Within GGA-PBEsol, a sheet of MoSeTe (+0.75% biaxial strain in its plane) is found to have a total energy per atom referenced to zero strain of 1.307 meV/atom and an average in-plane stress σ_2D (+ tensile, − compressive) of 0.981 N/m.

Within r²SCAN, 2H-CuO₂Sc (P6₃/mmc) (+2.4% biaxial strain in the (10-10) plane, other dimensions held) is found to have a total energy per atom referenced to zero strain of 17.82 meV/atom and an average in-plane stress (σ_xx + σ_yy)/2 (tensile > 0) of 8.838 GPa.

tetragonal CoGe₆Ni₂ (I4/mmm) was studied in GGA-PBEsol, where its ΔE_f equals -0.24 eV atom⁻¹.

rhombohedral MgO₆Si₂Zn (R3) was studied in GGA-PBEsol, where its volume equals 8.9 Å^3/atom.

cubic ordered GaSb₀.₂₅As₀.₇₅ (P4̄3m) (+1.5% uniaxial strain along [110]) was studied in GGA-PBEsol, where its volume equals 24.3 Å^3/atom.

Within GGA-PBEsol, cubic CoTi (Pm3̄m) is found to have a volume of 12.7 Å^3/atom.

tetragonal FeLaSi (P4/nmm) (-1.5% uniaxial strain along [001]) was studied in SevenNet-0 (machine-learned potential) (remark: without LO-TO splitting), where its highest phonon wavenumber at q = 0 (without LO–TO splitting) equals 386 cm-1.

Within LDA, 1T-stannic selenide (P3̄m1) is found to have a bulk modulus K of 44 GPa.

rhombohedral CdGeMgO₆Sn (R3) was studied in GGA-PBEsol, where its cell parameter a equals 5.252 Å, its length of lattice vector c equals 13.78 Å, its mass per unit volume equals 6.418 g/cm^3, its mean nearest-neighbour distance equals 1.971 Å, its shortest bond length from Cd to its first coordination sphere equals 2.167 Å and its longest Cd–neighbour distance in the first coordination sphere equals 2.167 Å.

W2MoO9 (Cmmm) (+3.6% biaxial strain in the (001) plane, other dimensions held) was studied in SevenNet-l3i5 (machine-learned potential), where its total energy per atom referenced to zero strain equals 48.88 meV/atom and its average in-plane stress (σ_xx + σ_yy)/2 (tensile > 0) equals 13.01 GPa.

Within revTPSS, rhombohedral Ge₃N₈Zr₃ (R3) (on the lattice of Zr3Si3N8) is found to have a calculated minimum direct energy gap of 2.500 eV.

Within r²SCAN, rhombohedral N₅Nb₃Zr₂ (R3̄m) (at 1.5 GPa) (remark: doubtful) is found to have a density of electronic states g(E) within roughly 0.2 eV on either side of the Fermi level of 0.444 states/eV per atom.

Within HSE06@PBE, Al2PAs (P-4m2) (-1.2% biaxial strain in the (001) plane) is found to have a calculated minimum direct energy gap of 2.193 eV.

Heusler GeMnRh₂ (Fm3̄m) was studied in AM05, where its density of electronic states g(E) within roughly 0.2 eV on either side of the Fermi level equals 0.520 states/eV per atom, its mean Fermi speed equals 3.726 10⁵ m/s, its spin polarisation of the electronic states near the Fermi level equals 4.26 % and its maximum local spin moment equals 3.605 μ_B.

monoclinic Al₃As₂O₁₂Sb (C2) was studied in GGA-PBEsol, where its effective mass of electrons equals 0.93 m_e.

Within HSE, trigonal ordered Sn₀.₁₂₅Ge₀.₇₅Si₀.₁₂₅ (P3m1) (+3% uniaxial strain along [0001]) is found to have a calculated E_gap of 0.00 eV.

Within PET-OMat-S (machine-learned potential), Co2Ni3Si10 (Immm) (+1% biaxial strain in the (001) plane) is found to have a total energy per atom referenced to zero strain of 1.835 meV/atom and an average in-plane stress (σ_xx + σ_yy)/2 (tensile > 0) of 2.162 GPa.

Within rev-vdW-DF2, tetragonal CdO₄Sn₃ (P4mm) is found to have a calculated minimum direct energy gap of 1.217 eV.

Within GGA-PBE, monoclinic AlGa₂InP₄ (Pm) (-2% uniaxial strain along [001]) is found to have a directionally averaged hole effective mass (harmonic mean) of 0.294 m_e, a total energy per atom referenced to zero strain of 3.312 meV/atom and a stress along the uniaxial loading direction (positive for tension) of -2.330 GPa.

Within MACE-MPA-0 (machine-learned potential), hexagonal-diamond germanium (P6₃/mmc) is found to have a volume of 23.6 Å^3/atom. When Ge (Fd-3m) is measured, the volume is 22.64 Å³/atom (298 K, diffraction).

trigonal CdClNZn (P3m1) was studied in PET-OMat-S+D3(BJ) (machine-learned potential) (remark: without LO-TO splitting), where its highest phonon wavenumber at q = 0 (without LO–TO splitting) equals 591 cm-1.

Within optB88-vdW, Na3As-type trisodium antimonide is found to have a lowest ω_opt(Γ) (< 0 if imaginary) of 46.97 cm-1.

Within LDA, hexagonal Au₂BiSn (P6̄m2) is found to have a volume of 23.4 Å^3/atom.

Within BLYP, trigonal ordered Mg₀.₂₅Cd₀.₇₅O (P3m1) is found to have a volume of 16.4 Å^3/atom.